DFT results

Calculations on orthorhombic CaNb₂O₆ (Cmcm, no. 63) with r2SCAN with the gap of HSE06, with independent particles yield a highest principal refractive index n_max (λ → ∞) of 2.29 and an oscillator energy in the single-oscillator model of refractive index dispersion of 6.7 eV.
With r2SCAN+rVV10, from the optical spectrum, we obtain for monoclinic Zr₄Al₂S (C2/m, no. 12) a free-carrier plasma frequency ωp of 3.49 eV.
Calculations on orthorhombic Zr₂AlSi (Amm2, no. 38) with DFT (r2SCAN) yield a magnetic moment per atom of 0.00 μB/atom.
With DFT (r2SCAN), we obtain for Mg3Si9B36C (R3m) a hydrostatic piezoelectric charge coefficient of 2.6 pC/N, a minimum principal strain per unit electric field along the polar axis of -0.3 pC/N, a largest shear component of the piezoelectric tensor dij of 2.7 pC/N and a maximum thickness-shear mode (TSM) coupling k² of 0.7 %.
Calculations on tetragonal Y₂Sc₂Ga₂O (I4/mmm, no. 139) with DFT (r2SCAN) (remark: without scattering by electrons; metallic, and in good metals electrons carry most of the heat; the lattice part leaves out scattering by electrons, so may be too high) yield a r2SCAN phonon thermal conductivity in the a direction at 300 K from Boltzmann transport theory of 10.76 W/m·K, a component of the lattice thermal conductivity tensor along b at 300 K (DFT-r2SCAN, BTE) of 10.76 W/m·K, a c-axis lattice thermal conductivity at 300 K from the Boltzmann transport equation with r2SCAN of 3.91 W/m·K, an average lattice thermal conductivity κL at 300 K without isotope scattering (Boltzmann transport equation, r2SCAN) of 8.54 W/m·K and a r2SCAN-BTE phonon thermal conductivity at 300 K, maximised over all directions of 10.76 W/m·K.
With DFT (r2SCAN), we obtain for tetragonal Pd₄Al (I4/m, no. 87) a root mean square Fermi velocity of 5.55 10⁵ m/s, a Drude plasma frequency for E ∥ a of 4.79 eV, a b-axis plasma frequency of 4.79 eV and an ωp,c of 4.26 eV.
With G0W0@r2SCAN, we obtain for Ni3Te4 (C2/m) a G0W0 quasiparticle lifetime of electrons 2 eV above the Fermi level of 2.8 fs, an inelastic mean free path (IMFP) of 2 eV electrons from G₀W₀ of 1.0 nm, an inelastic mean free path (IMFP) of 5 eV electrons from G₀W₀ of 2.1 nm, a G0W0 quasiparticle lifetime of holes 2 eV below the Fermi level of 4.5 fs and an inelastic mean free path (IMFP) of 2 eV holes from G₀W₀ of 0.4 nm.
Calculations on Ac6NpO12 (R-3) with hybrid DFT (HSE06) yield a calculated electronic band gap of 3.67 eV.
With DFT (r2SCAN), we obtain for monoclinic Ti(SeO₃)₂ (P2₁/c, no. 14) a volume of 14.1 Å3/atom. Measurements on it find a volume of 13.75 Å³/atom (diffraction).
Calculations on the (110) face of tetragonal Y₅AuTe₄ (I4/m, no. 87) with r2SCAN+rVV10 yield an E_vac − EF of 3.29 eV.
Calculations on monoclinic CuBSeS (Cc, no. 9) with r2SCANh yield a static dielectric constant ε0 of 8.8.
Calculations on hexagonal HfSi₂ (P6₂22, no. 180) with r2SCAN with the coupling to phonons yield a γ (r2SCAN) of 3.37 mJ/(mol K²).
With AMSET (on r2SCAN's bands), we obtain for triclinic KSb₂Se₄ (P-1, no. 2) a μn (photodiode) of 19.1 cm²/Vs and a hole drift mobility in the photodiode of 12.4 cm²/Vs.
Calculations on orthorhombic Li₂FeSiS₄ (Pmn2₁, no. 31) with hybrid DFT (HSE06) yield a calculated lowest direct bandgap of 3.49 eV.
With r2SCAN+rVV10, we obtain for cubic Cs₂BiHgBr₆ (Fm-3m, no. 225) a current spin polarization P (majority minus minority) of 0.00 %, a root mean square Fermi velocity of 6.59 10⁵ m/s, an ωp,min over all directions of 2.49 eV, a ρλ of 53.3 10⁻¹⁶ Ω m², a best-axis resistivity scaling figure of merit ρ0 × λ of 53.3 10⁻¹⁶ Ω m² and a product of bulk resistivity and mean free path along the least favourable axis of 53.3 10⁻¹⁶ Ω m².
With r2SCAN+rVV10, we obtain for monoclinic CsHgI₃ (C2/m, no. 12) an energy of the next band above the CBM at the same k-point, relative to the CBM of 0.27 eV, a closest approach in energy of the top valence band to the next lower band around the VBM of 0.08 eV, a smallest principal effective mass of holes of 0.67 m₀, a maximum eigenvalue of the hole effective-mass tensor of 2.26 m₀, a magnitude of the exchange splitting of the valence band edge of 0.00 eV and a splitting between the top two valence bands at the VBM of 0.13 eV.